Simulation summary

evGW0@r2SCAN run on CsCl-type CsBr finished: computed direct band gap = 7.309 eV; vs measured: band gap 7.3 eV
vdW-DF3-opt2 run on HgCd2S2Se [#107] (remark: doubtful: it includes the strain energy of another functional's geometry) finished: ΔHf = -0.39 eV/atom
HSE06 run on CsUO3Br [#11], +2% uniaxial strain along [010] finished: computed direct band gap = 3.544 eV
WC run on YNiIn [#189], +3% biaxial strain in the (10-10) plane finished: electronic density of states near the Fermi level (within about 0.2 eV) = 0.816 states/eV per atom
PBEsol run on ScNiZnAl [#216] finished: electronic density of states near the Fermi level (within about 0.2 eV) = 0.481 states/eV per atom, average electron speed at the Fermi level = 4.319 10⁵ m/s, shear modulus (VRH average) = 51.36 GPa, aggregate Young's modulus Y (VRH) = 134.8 GPa, stiffness matrix element C11 = 159.0 GPa, stiffness matrix element C12 = 100.1 GPa
TPSSh run on antipolar orthorhombic ZrO2 finished: computed electronic band gap = 4.79 eV; vs measured: ZrO2 (P21/c): band gap 5.3 eV
r2SCAN run on Cd3Be5Se4Te4 [#160] finished: directionally averaged hole effective mass (harmonic mean) = 0.411 m0
r2SCAN+D3(BJ) run on C10H11NTe [P-1], at 2 GPa finished: cell volume per atom = 9.2 Å^3/atom; vs measured: C10H11NTe (P-1) at ambient pressure: volume 11.24 Å³/atom (294 K, diffraction)
r2SCAN-L run on Nb2SnVS8 [#25] (remark: doubtful) finished: net magnetization = 0.20 μ_B/atom
GAM run on La2Co2NiPt [#51], Pmma order with 0% unlike pairs finished: electronic density of states near the Fermi level (within about 0.4 eV) = 1.013 states/eV per atom, spin polarization near the Fermi level = -43.43 %, maximum site-projected spin moment = 1.568 μB
r2SCAN run on YScO4 [#8] (remark: doubtful) finished: directionally averaged hole effective mass (harmonic mean) = 1.931 m0
MACE-MPA-0 (machine-learned potential) run on Li5BiO5 [#12] finished: ΔHf = -1.75 eV/atom
r2SCAN run on La6Al2O [Fm-3m] finished: softest optical mode frequency at q = 0 (negative if unstable) = 18.27 1/cm
PBEsol run on Cd5Zn2Se3Te4 [#160] finished: shear modulus (VRH average) = 16.79 GPa, aggregate Young's modulus Y (VRH) = 45.09 GPa, stiffness matrix element C11 = 74.23 GPa, stiffness matrix element C12 = 35.75 GPa, stiffness matrix element C13 = 32.47 GPa
RS-DDH run on H2TaNbO6 [#146] finished: computed direct band gap = 4.418 eV
PBEsol run on Zr4SnC2Se [#187], -0.75% biaxial strain in the (0001) plane finished: computed electronic band gap = 0.00 eV
HSE06 run on β-MoB [Cmcm], +1.6% uniaxial strain along [010] finished: elastic strain energy = 3.568 meV/atom, uniaxial stress σ (positive in tension) = 7.127 GPa
AM05 run on Zn8SSe2Te5 [#25] (remark: doubtful: it includes the strain energy of another functional's geometry) finished: ΔHf = -0.38 eV/atom
r2SCAN run on Y2Pt10In3Ga [#38] finished: mass density = 15.41 g/cm3, average nearest-neighbour interatomic distance = 2.776 angstrom, lattice constant a = 5.898 angstrom, lattice constant b = 5.903 angstrom, unit-cell edge length c = 15.74 angstrom, average of the 12 shortest interatomic distances from the In site = 2.853 angstrom
HISS run on HfTiNbSn [#99], -1.6% biaxial strain in the (001) plane finished: electronic density of states near the Fermi level (within about 0.2 eV) = 0.417 states/eV per atom, average electron speed at the Fermi level = 5.416 10⁵ m/s, elastic strain energy = 6.929 meV/atom, mean in-plane stress σ∥ (positive = tensile) = -3.666 GPa
evGW@r2SCAN run on MgLiCuSnSTe3 [#1] finished: computed direct band gap = 1.559 eV, median energy of optical transitions = 5.215 eV
HSE06+D3 run on La4HF3Cl8 [#44], at 1 GPa finished: computed electronic band gap = 5.50 eV
HSE06 run on ordered Zr0.75Ti0.25Sb [#164] finished: computed electronic band gap = 0.00 eV
PBEsol run on LiAlZr2O6 [#25] finished: cell volume per atom = 12.8 Å^3/atom
WC run on Tl2PBi [#122] finished: electronic density of states near the Fermi level (within about 0.2 eV) = 0.154 states/eV per atom
r2SCAN run on NaBaCdBi [#129] finished: softest optical mode frequency at q = 0 (negative if unstable) = 21.23 1/cm
PBEsol run on Mn3FePd4 [P2/m], -0.5% biaxial strain in the (001) plane finished: longest Pd bond length in the first coordination shell = 2.913 angstrom, εzz (z normal to the (001) plane) = 0.366 %
PBEsol run on Mn2Rh3Bi [#164] finished: ΔHf = -0.04 eV/atom
SevenNet-0+D3(BJ) (machine-learned potential) run on Hf4TiS5Se5 [#156] finished: incompressibility = 42 GPa
r2SCAN run on Ba3IrO6 [#12], +2.4% biaxial strain in the (010) plane finished: mean in-plane stress σ∥ (positive = tensile) = 3.208 GPa
HSE06 run on Ba2MoWO8 [#82] finished: computed electronic band gap = 5.83 eV
PET-OMat-S (machine-learned potential) run on Sr2CuO2ClI [I4mm] finished: shear modulus (VRH average) = 20.38 GPa, aggregate Young's modulus Y (VRH) = 51.18 GPa, stiffness matrix element C11 = 118.9 GPa, stiffness matrix element C12 = 47.26 GPa, stiffness matrix element C13 = 16.39 GPa, stiffness matrix element C33 = 23.58 GPa